Compound; Symmetry; System; Functional; Remark; Result; measured
Co3Ni2Si10; Immm; -3% biaxial strain in the (100) plane; GFN1-xTB (tight binding); -; "E(ε) − E(0) 16.14 meV atom⁻¹; mean biaxial stress (tension positive) -6.488 GPa"; -
CoFe8Mn3; R32, rhombohedral; -; PET-OMat-S (machine-learned potential); -; "C44 110.8 GPa; Voigt-Reuss-Hill Poisson ratio ν_VRH 0.212; isotropic aggregate VP 6.151 km s⁻¹; transverse sound velocity vt of the polycrystalline aggregate 3.717 km s⁻¹; Debye temperature from elastic wave velocities 562.8 K"; -
HfNI; R-3m; -; optB88-vdW; -; conduction-band effective mass 1.04 m_0; -
TbCo2Ni3; Cmmm; +2% biaxial strain in the (100) plane, other dimensions held; DFT (PBEsol); -; total magnetic moment per atom 1.63 μ_B/atom; -
CGaRu3; Pm-3m, cubic; -; DFT (PBE); -; "Voigt-Reuss-Hill Poisson ratio ν_VRH 0.285; isotropic aggregate VP 6.478 km s⁻¹; transverse sound velocity vt of the polycrystalline aggregate 3.554 km s⁻¹; Debye temperature from elastic wave velocities 502.1 K"; -
willemite-II silicon nitride; -; -; GFN1-xTB (tight binding); without LO-TO splitting; highest optical phonon frequency at Γ 751 cm⁻¹; Si3N4 (beta, P63/m): highest zone-centre phonon = 1045 cm⁻¹ (ceramic, 300 K, micro-Raman)
ordered SrHf0.5Ti0.5O3; Amm2, orthorhombic; -; r2SCAN meta-GGA; -; formation energy per atom -3.60 eV per atom; -
tetragonal tungsten(VI) oxide; P4/ncc, tetragonal; (100) in-plane biaxial strain of +1.5%; PET-OMAD-S (machine-learned potential); -; "E(ε) − E(0) 3.458 meV atom⁻¹; mean biaxial stress (tension positive) 2.642 GPa"; -
ZB indium(III) arsenide; -; (001) in-plane biaxial strain of -3%; SCAN; -; volume per atom 27.3 Å³/atom; unstrained InAs (F-43m): volume = 27.79 Å³/atom (diffraction)
FeMnNi6; P4/mmm, tetragonal; (001) in-plane biaxial strain of +0.5%; DFT (PBE); -; "density of states within about 0.2 eV of the Fermi energy 0.718 states/eV per atom; spin polarisation in the vicinity of the Fermi level -35.60 %; highest spin magnetic moment among all atomic sites 3.201 μB; E(ε) − E(0) 0.455 meV atom⁻¹; mean biaxial stress (tension positive) 1.235 GPa"; -
fcc nickel; -; -; r2SCAN meta-GGA; -; "density of states within about 0.2 eV of the Fermi energy 1.263 states/eV per atom; average band velocity magnitude at EF 3.458 10⁵ m/s; spin polarisation in the vicinity of the Fermi level -77.83 %; isotropic shear modulus μ (Hill approximation) 105.2 GPa; Young's modulus (Voigt–Reuss–Hill average) 271.4 GPa; C11 302.7 GPa"; shear modulus = 76 GPa (fcc), Young's modulus = 207 GPa (fcc, average), C11 = 250.8 GPa (fcc, single crystal, 300 K)
AlCr2NbSe6; R3, rhombohedral; -; DFT (PBEsol); -; "a 6.356 Å; unit cell dimension c 16.80 Å; density ρ 5.912 g/cc; average nearest-neighbour interatomic distance 2.494 Å; shortest Se–X distance (X in the first shell) 2.474 Å; longest center-to-vertex distance in the Se coordination polyhedron 2.632 Å"; -
HfSi6Ti5; Pmmm, orthorhombic; -; DFT (PBEsol); -; volume per atom 14.7 Å³/atom; -
NbO8TiV2; Cmm2, orthorhombic; -; DFT (PBE); -; "density of states within about 0.4 eV of the Fermi energy 0.373 states/eV per atom; spin polarisation in the vicinity of the Fermi level 91.56 %"; -
AgAs2Mn2Pd; P-4m2, tetragonal; -; DFT (PBEsol); not the ground state; volume per atom 16.0 Å³/atom; -
wurtzite InP; P63mc; -1.6% uniaxial strain along [1-100]; DFT (PBEsol); -; calculated energy gap 0.58 eV; InP (P63mc): band gap = 1.42 eV (nanostructure, 300 K, photoluminescence)
CsCu2Br3; Cmcm; -; PBE+D3; doubtful: it relaxed to a cell whose proportions differ from the given one's by over 8%; calculated Eg (direct) 1.498 eV; optical gap = 3.89 eV (powder, photoluminescence excitation peak at room temperature)
InAl2As3; C222; +1.6% uniaxial strain along [010]; DFT (PBEsol); -; "E(ε) − E(0) 1.205 meV atom⁻¹; uniaxial tensile stress (negative in compression) 1.039 GPa"; -
HfTiGe2; Amm2; +1% biaxial strain in the (001) plane; DFT (PBE); -; volume per atom 17.8 Å³/atom; -
Pd3CuSn2; Immm; -; PET-OMAD-S (machine-learned potential); -; lowest optical phonon frequency at Γ (imaginary shown as negative) 48.76 cm⁻¹; -
ordered HgSe0.25Te0.5S0.25; Aem2, orthorhombic; (001) in-plane biaxial strain of -1.5%; DFT (PBEsol); -; "longest center-to-vertex distance in the Te coordination polyhedron 2.811 Å; strain along the (001) plane normal 2.172 %"; -
MoSnTe6Ti; Cm, monoclinic; -; DFT (PBEsol); doubtful: it includes the strain energy of another functional's geometry; formation energy per atom -0.32 eV per atom; -
ordered Ge0.125Si0.875; P-43m, cubic; -; HSE06@PBE; -; calculated Eg (direct) 0.968 eV; -
SnGe; P63/mmc; at 6 GPa; MS2; -; "density of states within about 0.2 eV of the Fermi energy 0.456 states/eV per atom; average band velocity magnitude at EF 11.89 10⁵ m/s; enthalpy relative to the Pmma phase -111.3 meV atom⁻¹"; -